DFT results

r2SCAN+rVV10 gives Sn3S13 in Cm a cell volume per atom of 24.4 Å³/atom.
GGA-PBE predicts that Sr2Sn in Fm-3m has a cell volume per atom of 43.3 Å³/atom. As measured, Sr2Sn (Pnma) has a volume of 37.95 Å³/atom (diffraction).
r2SCAN+rVV10 predicts that Ba2Pt3 in P6_3/mmc, #194 has an enthalpy of formation of -0.75 eV atom⁻¹.
r²SCAN predicts that MgAl2S4 in I-4 has a net magnetization of 0.00 Bohr magnetons per atom.
HSE06+D3 predicts that Li3YI6 in C2/m, #12 has an enthalpy of formation of -1.47 eV atom⁻¹.
r2SCAN+U gives Ra2VSi2O7Cl in P4bm, #100 a cell volume per atom of 15.8 Å³/atom.
r2SCAN+U+rVV10 predicts that MnTcBr6 in P312, #149 has a net magnetization of 0.00 Bohr magnetons per atom.
PBEsol+DMFT at 600 K, paramagnetic gives ordered CrBr0.5Cl2.5 in Cm, #8 (double counting: following, kelvin: 600) a paramagnetic DFT+DMFT gap of 2.0 eV, a maximum persistent local moment μ_loc (one Cartesian component, paramagnetic DMFT) of 3.1 Bohr magnetons and a largest single-axis instantaneous local moment from dynamical mean-field theory of 3.23 Bohr magnetons.
DD-r2SCANH predicts that K2P3 in Fmmm, #69 has a calculated VBM–CBM gap of 1.92 eV.
r2SCAN+rVV10 predicts that PbS2O7 in P-1, #2 has an energy relative to competing phases of -3 meV/atom.
r2SCAN+rVV10 gives RbCuRu2O6 in Cmcm, #63 a calculated VBM–CBM gap of 0.00 eV.
r2SCAN+U predicts that MgNi2(BO3)2 in P2/m has an enthalpy of formation of -2.26 eV atom⁻¹.
r²SCAN gives Li2Fe3O5 in P-1 a net magnetization of 0.90 Bohr magnetons per atom.
r²SCAN predicts that Li7Ti10Ni11Al11 in Pmm2, #25 has an enthalpy of formation of -0.49 eV atom⁻¹.
GGA-PBE predicts that ordered Cs2.5Li0.5Sb in R-3m, #166 (non-spin-polarized) has a calculated lowest direct bandgap of 1.02 eV.
HSE gives Hf2O in P-3m1 a net magnetization of 0.00 Bohr magnetons per atom.